First-principles data

Zn2PdZr3 (P4mm) | GGA-PBEsol (remark: without LO-TO splitting) | top zone-centre optical mode: 220 cm⁻¹
CoFe2Mn (R-3m) | r²SCAN | magnetic moment: 2.74 μB per atom
MgBaAsBr (P4/nmm), +1% biaxial strain in the (110) plane | GGA-PBEsol | volume per atom: 28.7 Å³ per atom
InPt2Zn (Pmm2), +1% biaxial strain in the (010) plane | GGA-PBEsol | volume per atom: 15.9 Å³ per atom
Al2In4AsSb5 (P3m1), -2% biaxial strain in the (0001) plane | r²SCAN | volume per atom: 31.2 Å³ per atom
Al2Se5 (C2/m), -1% uniaxial strain along [010] | DFT-LDA | lowest zone-center optical phonon frequency (negative if imaginary): 53.81 cm⁻¹
NbAlBa2O6 (Fm-3m), +2.4% uniaxial strain along [111], other dimensions held | r²SCAN | static relative permittivity: 35.8
ordered Ge0.3Si0.7 (Imm2), +1% uniaxial strain along [010] | GFN1-xTB (tight binding) | E(ε) − E(0): 0.769 meV atom⁻¹ | applied uniaxial stress (σ > 0 for tension): 1.083 GPa
TlPS2Se2 (P1), on the lattice of InPS2Se2 | r²SCAN (remark: without LO-TO splitting) | top zone-centre optical mode: 533 cm⁻¹
ZnCuNiSc (F-43m) | PET-OMat-S (machine-learned potential) (remark: without LO-TO splitting) | top zone-centre optical mode: 256 cm⁻¹
Li2SiN2 (I4/mmm) | AM05 | enthalpy of formation: -0.41 eV atom⁻¹
Pb2MgSnTe4 (P2/m) | r²SCAN | enthalpy of formation: -0.55 eV atom⁻¹
half-Heusler PtTiGe (F-43m), -3% biaxial strain in the (110) plane | optB86b-vdW | E(ε) − E(0): 28.81 meV atom⁻¹ | mean biaxial stress (tension positive): -9.171 GPa
AgYS2 (P2/m) | HISS | calculated minimum vertical band gap: 3.506 eV
AlNaSe2 (C2/c) | DFT-LDA | volume per atom: 23.1 Å³ per atom
AlIn2N3 (P3m1), -3% biaxial strain in the (0001) plane, other dimensions held | M06-HF | calculated minimum vertical band gap: 7.730 eV
Ca2LaTaO6 (P21/c) | MACE-MPA-0+D3(BJ) (machine-learned potential) | G_H: 58.62 GPa | VRH-averaged elastic modulus E: 153.2 GPa | Poisson's ratio (Hill): 0.307 | longitudinal wave velocity of the polycrystalline aggregate: 5.981 km/s | transverse sound velocity v_t of the polycrystalline aggregate: 3.158 km/s | Debye characteristic temperature from elastic data: 436.0 K
Ce2N2Se (P-3m1), -3% biaxial strain in the (0001) plane | GGA-PBEsol | volume per atom: 17.4 Å³ per atom
Li10N3Br (P-6m2), +2% biaxial strain in the (0001) plane, other dimensions held | DSH | calculated minimum vertical band gap: 3.487 eV
Li2CdSnS3Se (Cm) | PET-MAD-S 1.6 (machine-learned potential) (remark: without LO-TO splitting) | top zone-centre optical mode: 376 cm⁻¹
Mg3BN3 (P6_3/mmc), +1% biaxial strain in the (11-20) plane | HSE | cell parameter a: 3.549 Å | c-axis length: 16.19 Å | density: 2.387 g/cm^3 | mean nearest-neighbour distance: 1.744 Å | minimum first-shell coordination distance d_min of Mg: 2.039 Å | maximum first-shell bond length around magnesium: 2.147 Å [expt.: Mg3BN3 (hexagonal, Mg3BN3(I), low-pressure phase, P63/mmc): density 2.39 g/cm³; unstrained Mg3BN3 (P63/mmc): a = 3.545, c = 16.035 Å (diffraction)]
AlMn2LaMg (F222) | AM05 | density of states N(E) averaged over approximately E_F ± 0.4 eV: 1.015 states/eV per atom | spin polarization ratio near the Fermi energy: 10.40 % | maximum spin magnetic moment on a single atom: 0.977 μB
Ni5Co (P4/mmm), -0.8% uniaxial strain along [110] | MACE-MPA-0 (machine-learned potential) (remark: without LO-TO splitting) | top zone-centre optical mode: 265 cm⁻¹
Sc6Mg2C (Fm-3m), on the lattice of Mg2Sc6O | HSE | calculated E_g: 0.00 eV